DFT results

r2SCAN0 gives monoclinic Na2CdSnS4 [C2, No. 5] a computed electronic band gap of 4.04 eV. As measured, ZnGeAs2 (I-42d) has a formation enthalpy of -0.19 eV/atom. B3LYP predicts that chalcopyrite ZnGeAs2 has a heat of formation of -0.24 eV atom⁻¹. In experiments on RbCoF3 (Pm-3m), the refractive index is 1.504 (powder, at 589 nm, grain immersion). PBEsol+U predicts that perovskite RbCoF3 (structure relaxed with r2SCAN+rVV10) (remark: on the structure from r²SCAN+rVV10, of the electrons alone, at long wavelengths) has an index of refraction (n) of 1.64 and a birefringence Δn of 0.000. r2SCAN meta-GGA predicts that CeRhIn5 [P4/mmm] has a cell volume per atom of 23.7 Å^3/atom. As measured, ZrO2 (P42/nmc) has a volume of 11.13 Å³/atom (diffraction). revPBE gives t-ZrO2 a cell volume per atom of 11.8 Å^3/atom. In the lab, KBr (Fm-3m) shows a zone-centre TO phonon of 118 cm⁻¹ (infrared absorption maximum). r2SCAN0 gives rock salt KBr [Fm-3m, No. 225] a long-wavelength transverse optical (TO) phonon frequency of 116 cm-1. As measured, Ba2HgS5 (Pnma) has a volume of 27.67 Å³/atom (293 K, diffraction). r2SCAN+rVV10 gives Ba2HgS5 [Pnma] a cell volume per atom of 27.4 Å^3/atom. r2SCAN meta-GGA gives Heusler Ni2NbGa [Fm-3m] a heat of formation of -0.36 eV atom⁻¹. When Al (Fm-3m) is measured, the shear modulus is 26.1 GPa (293 K), the Young's modulus is 72 GPa (fcc, 298 K), the Poisson's ratio is 0.34 (bulk), the C11 is 106.8 GPa (single crystal, 298 K, adiabatic) and the C12 is 61.3 GPa (cubic, single crystal, 298 K). r2SCANh predicts that face-centered cubic Al has an aggregate shear modulus of 45.4 GPa, an isotropic Young's modulus of 118 GPa, a Poisson's ratio (polycrystalline average) of 0.294, a C11 of 153 GPa, a C12 of 66.5 GPa and a C13 of 66.5 GPa. As measured, BAs (F-43m) has a bulk modulus of 148 GPa (zinc blende). RPA gives cubic BAs [F-43m, No. 216] (based on the r2SCAN crystal structure) a bulk modulus K of 142 GPa. Measurements on Pb4(BO3)2(SO4) (P21/c) find a volume of 14.55 Å³/atom (294 K, diffraction). AM05 gives monoclinic Pb4(BO3)2(SO4) [P21/c, No. 14] a cell volume per atom of 15.1 Å^3/atom. B3LYP gives LiN3 [C2/m] a cell volume per atom of 11.3 Å^3/atom.